Calculations on WNi3Cu2 [P4/mmm] with PET-OMat-S (machine-learned potential) yield an elastic stiffness c44 of 127.4 GPa, a Poisson's ratio from the Hill-averaged bulk and shear moduli of 0.323, a polycrystalline longitudinal sound velocity of 5.079 km s⁻¹, a transverse sound velocity vt of the polycrystalline aggregate of 2.599 km s⁻¹ and a Debye temperature derived from elastic moduli of 378.7 K.
With evGW0@r2SCAN, we obtain for ScNbO4 [C2/m] (biaxial ε∥ = +2.4%, (001) plane) a theoretical smallest direct gap of 5.908 eV. In the lab, unstrained ScNbO4 (monoclinic wolframite-type, P2/c) shows a band gap of 4.8 eV (powder, UV-vis diffuse reflectance).
With BEEF-vdW, we obtain for Si2CSn [Fmm2] (biaxial ε∥ = -3%, (010) plane) a lowest zone-center optical phonon frequency (negative if imaginary) of 143.1 1/cm.
With r²SCAN, we obtain for KCd2InSe4 [I-42m] an average volume per atom of 30.8 Å³/atom.